DFT results

Al2WTi in #139 was studied in EAM (force field), where its volume equals 17 Å³/atom.
Al7As4Sb3 in #160 (+0.5% isotropic strain within the (0001) plane) was studied in PET-OMAD-S (machine-learned potential), where its volume equals 26 Å³/atom.
Within DFT (r2SCAN), Al3ScO6 in #148 is found to have a volume of 10 Å³/atom.
Within DFT (PBEsol), Cd3HgSe4 in Cmmm is found to have a volume of 23 Å³/atom.
Within r²SCAN+D3(BJ), InSc2YN4 in #10 is found to have a volume of 12 Å³/atom.
CuNi3Co4 in #47 (under 2 GPa pressure) was studied in DFT (PBE), where its volume equals 11 Å³/atom.
ErCoGe3 in Cmmm was studied in DFT (PBE), where its volume equals 18 Å³/atom.
ZnCdSeTe in #46 was studied in Stillinger-Weber (force field), where its volume equals 28 Å³/atom.
Within DFT (PBEsol), Sn2C3Si3 in Cm (+0.75% uniaxial strain along [001]) is found to have a volume of 15 Å³/atom.
Within DFT (PBE), hexagonal close-packed Pt is found to have a volume of 16 Å³/atom. In the lab, Pt (Fm-3m) shows a volume of 15.09 Å³/atom (diffraction).
Within SevenNet-l3i5+D3(BJ) (machine-learned potential), GaInP2 in #156 is found to have a volume of 23 Å³/atom.
Within AM05, Zn2SeTe in P3m1 is found to have a volume of 25 Å³/atom.